According to optB88-vdW, Ga₃Y (I4/mmm, tetragonal) has a mean density of states in a window of roughly ±0.4 eV centred on E_F of 0.500 states/eV per atom. According to LDA, NbYSrBaO₆ (I4̄, tetragonal) has a calculated smallest valence-to-conduction band gap at the same k-point of 3.215 eV. According to r²SCAN, Al₄Ga₂InSc₃P₁₀ (C2, monoclinic) has a direction-averaged hole mass m_h (harmonic mean) of 0.959 m_e. At the WC level, CaC2 (I4/mmm) (-2.4% biaxial strain in the (110) plane) (remark: doubtful) shows a conduction-band effective mass of 0.41 m_e. At the r2SCAN+rVV10 level, K3NaNb4O12 (Im-3m) (remark: doubtful) shows a conduction-band effective mass of 0.41 m_e. According to PET-OMat-S (machine-learned potential), CrTi₂N (P6₃/mmc, hexagonal) has a lowest Γ-point phonon frequency excluding acoustic modes (imaginary reported as negative) of 38.12 cm⁻¹. According to DD-r2SCANH, SnGeSi₂O₈ (Pm, monoclinic) (on the lattice of TiGeSi2O8) has a calculated E_gap of 6.30 eV. At the HSE06 level, Hg₇O₃Cl₂ (Pbcm, orthorhombic) (-2% biaxial strain in the (001) plane) shows a longest O bond length in the first coordination shell of 2.368 Å and an ε_zz (z normal to the (001) plane) of 3.445 %. According to PET-MAD-S 1.6+D3(BJ) (machine-learned potential), C₁₄H₃₀Cl₂N₄O₈ (P1, triclinic) (remark: doubtful: the cell isn't fully relaxed) has a mean atomic volume of 8.2 A^3/atom. When it is measured, the volume is 8.63 Å³/atom (293 K, diffraction). At the rVV10 level, C₂H₆IN (Pbca, orthorhombic) shows a mean atomic volume of 11.8 A^3/atom. At the HSE06 level, Co₂TaB (P2₁/c, monoclinic) shows a heat of formation of -0.20 eV/atom. At the PBEsol level, CrLa₂MgO₆ (R3̄, rhombohedral) (+1.6% biaxial strain in the (0001) plane, other dimensions held) shows a net magnetization of 0.20 μ_B/atom.